Computed values

compound  space group  case  method  remark  result  measured
monoclinic WSTe  Pm  (001) biaxial strain, ε = +1%  rev-vdW-DF2  -  calculated minimum direct band gap 0.633 eV  -
monoclinic ordered Ga$_{0.25}$In$_{0.25}$Al$_{0.5}$N  P2/m  -  PBEsol  -  mean distance between the gallium site and the 6 closest atoms 2.167 Å  -
hcp Ag  P63/mmc  -  RPBE  -  density of states N(E) averaged over approximately E$_{F}$ ± 0.2 eV 0.287 states/eV per atom; mean magnitude of the group velocity on the Fermi surface 13.58 10⁵ m/s  -
rhombohedral SmCo₁₂B₆  R-3m, no. 166  -  PBE  -  lattice constant a 9.403 Å; c-axis length 7.418 Å  a = 9.471 Å (SrNi12B6 type, 298 K)
monoclinic CdCoTe$_{2}$  Cm  -  PET-OMat-S (machine-learned potential)  doubtful  Voigt–Reuss–Hill shear modulus 12.93 GPa; VRH Young's modulus 34.82 GPa; highest Gamma-point phonon wavenumber of the calculated cell 190.5 1/cm; Voigt-Reuss-Hill Poisson ratio ν$_{VRH}$ 0.346; v$_{L}$ (polycrystal) 3.091 km s⁻¹; transverse wave speed c$_{T}$ in a polycrystalline solid 1.498 km s⁻¹  -
monoclinic InGa$_{2}$Al$_{3}$As$_{6}$  Cm  -1.5% equibiaxial strain in (001), other strain components zero  PET-OMat-S+D3(BJ) (machine-learned potential)  -  E(ε) − E(0) 5.613 meV atom⁻¹; average of the two in-plane principal stresses (tension taken as positive) -2.636 GPa  -
tetragonal KLi$_{2}$CuO$_{2}$  I4mm  -  PBEsol  -  cell volume per atom 13.0 Å3/atom  -
Hf4Tl3  P6/mmm  -  r²SCAN  -  calculated band gap E$_{g}$ 0.00 eV  -
B1 CdSe  -  uniaxial strain ε = +3.6% along [111]  PBEsol  -  mean magnitude of the group velocity on the Fermi surface 4.441 10⁵ m/s; E(ε) − E(0) 5.685 meV atom⁻¹; uniaxial stress σ (positive in tension) 2.327 GPa  -
Cs₂Au₂Br₃Cl₃  Fmm2  -3.6% biaxial strain in the (100) plane, other dimensions held  PET-OMAD-S (machine-learned potential)  doubtful: this method may have relaxed the cell to another structure than the given one  E(ε) − E(0) 3.622 meV atom⁻¹; average of the two in-plane principal stresses (tension taken as positive) -1.591 GPa  -
cubic NbN  -  -  PBE  -  density of states N(E) averaged over approximately E$_{F}$ ± 0.2 eV 0.455 states/eV per atom; mean magnitude of the group velocity on the Fermi surface 8.644 10⁵ m/s; Voigt–Reuss–Hill shear modulus 125.2 GPa; VRH Young's modulus 330.5 GPa; elastic stiffness constant C$_{11}$ 640.0 GPa; elastic stiffness constant C$_{12}$ 139.3 GPa  shear modulus = 165 GPa (Voigt average of elastic constants measured by neutron scattering), Young's modulus = 360 GPa (cubic, 298 K), C11 = 608 GPa (295 K, neutron scattering), C12 = 134 GPa (295 K, neutron scattering)
trigonal ordered Mg$_{0.5}$Cd$_{0.5}$S  P3m1  -  PBE0@PBE  -  calculated band gap E$_{g}$ 3.69 eV  -